[EAM (force field)] Zr2AgCu (P4mm): volume = 19 Å³ per atom
[HSE03+SOC] LiSr2AuO4 (P4/mmm): volume = 14 Å³ per atom
[HSEsol] LaRh2Zn3 (P6/mmm): volume = 17 Å³ per atom
[r2SCAN+D3(BJ)-ATM] La2Ti2O7 (C2/m): volume = 16 Å³ per atom [experimental value: La2Ti2O7 (P21): volume 12.65 Å³/atom (diffraction)]
[MACE-MPA-0 (machine-learned potential)] LaGaSe2 (P2_1): volume = 26 Å³ per atom
[B1WC] Mg2SiGeP4 (I-4): volume = 21 Å³ per atom
[PET-OMAD-S (machine-learned potential)] Cd2SnSiAs4 (I-4): volume = 26 Å³ per atom
[MS1] TiMo2TaSi4 (Pmm2), ε_[010] = +1.5%, uniaxial: volume = 15 Å³ per atom
[r²SCAN] YTiIr2Al (I-4m2): volume = 18 Å³ per atom
[LC-ωPBE] Ga4P3Sb (Amm2): volume = 21 Å³ per atom
[r2SCAN+SOC] LaCuAl2Ga (I4mm), (001) plane strained biaxially by +1.5%: volume = 20 Å³ per atom
[LDA] Hg3GeS4 (P1): volume = 21 Å³ per atom
[GGA-PBEsol] CsRbPtH2 (R3m): volume = 29 Å³ per atom
[HSE] L12 TaRh3, ε_[110] = -1.2%, uniaxial: volume = 14 Å³ per atom [experimental value: unstrained TaRh3 (Pm-3m): volume 14.38 Å³/atom (diffraction)]
[r²SCAN] chalcopyrite BeSiAs2: volume = 19 Å³ per atom
[PET-OMat-S (machine-learned potential)] Ta10NbV (C2/m): volume = 18 Å³ per atom
[r²SCAN] β-Ga2O3 (C2/m), +3% biaxial strain in the (010) plane: volume = 11 Å³ per atom [experimental value: unstrained Ga2O3 (C2/m): volume 10.44 Å³/atom (273 K, diffraction)]
[SOGGA11] TiV5C4N2 (C2): volume = 9 Å³ per atom
[GGA-PBEsol] Ti3V3C2N4 (P3m1): volume = 9 Å³ per atom
[GGA-PBEsol] GeSi3 (P-4m2): volume = 21 Å³ per atom
[HSE] AgCuMn2O4 (P-6m2) (remark: not the ground state): volume = 12 Å³ per atom
[rSCAN] ScAlN2 (Pmmn), ε_[100] = +1.5%, uniaxial: volume = 10 Å³ per atom
[optB88-vdW] SbO2At (Cmcm), (001) plane strained biaxially by +1% (remark: doubtful: it relaxed to a cell whose proportions differ from the given one's by over 8%): volume = 24 Å³ per atom
[GGA-PBEsol] Cs2HfF6 (P-3m1): volume = 19 Å³ per atom [experimental value: volume 19.65 Å³/atom (diffraction)]
[rSCAN] Li3Zn (P-6m2): volume = 17 Å³ per atom
[GGA-PBEsol] Bi2O2Te (I4/mmm), +1.6% biaxial strain in the (110) plane: volume = 20 Å³ per atom
[PET-OMAD-S (machine-learned potential)] GaAlPSb (P-4m2): volume = 24 Å³ per atom
[PET-OMat-S (machine-learned potential)] Li2YGaTe4 (I-4): volume = 34 Å³ per atom
[LDA] GaS (R-3m): volume = 21 Å³ per atom [experimental value: GaS (P63/mmc): volume 21.57 Å³/atom (diffraction)]
[GGA-PBEsol] Hf3Si2 (P4/mbm), (110) plane strained biaxially by -1%: volume = 17 Å³ per atom
[vdW-DF2] SrSnSO6 (P312): volume = 14 Å³ per atom
[r²SCAN] ferroelectric orthorhombic HfO2: volume = 11 Å³ per atom [experimental value: HfO2 (P21/c): volume 11.53 Å³/atom (diffraction)]